How well do first-principles methods describe ZrIrSn (P-62c)?

Lattice constant a
- calculated, DFT-HSE06: 7.326 Å
- calculated, optB88-vdW: 7.387 Å
- calculated, LAK: 7.417 Å
- calculated, DFT-PBEsol: 7.315 Å
- calculated, HSEsol: 7.279 Å
- calculated, r2SCAN+D3: 7.316 Å
- calculated, r2SCAN+rVV10: 7.325 Å
- calculated, OFR2: 7.314 Å
- calculated, DFT-PBE: 7.391 Å
- calculated, PBE0: 7.328 Å
- calculated, r2SCANh: 7.326 Å
- calculated, DFT-r2SCAN: 7.344 Å
- calculated, PBE+D3: 7.334 Å
- calculated, DFT (LDA): 7.266 Å
- measured: 7.321 Å (single crystal, single-crystal X-ray diffraction)

Lattice constant c
- calculated, B3LYP: 7.486 Å
- calculated, HSE06+D3: 7.213 Å
- calculated, revPBE: 7.44 Å
- calculated, DFT-r2SCAN: 7.403 Å
- calculated, vdW-DF3-opt2: 7.341 Å
- calculated, rev-vdW-DF2: 7.349 Å
- calculated, optB86b-vdW: 7.342 Å
- calculated, DFT-PBEsol: 7.299 Å
- calculated, DFT (LDA): 7.247 Å
- calculated, DFT-PBE: 7.401 Å
- calculated, revPBE+D3: 7.24 Å
- calculated, PBE0: 7.344 Å
- calculated, rVV10: 7.44 Å
- calculated, HSEsol: 7.288 Å
- measured: 7.322 Å (single crystal, single-crystal X-ray diffraction)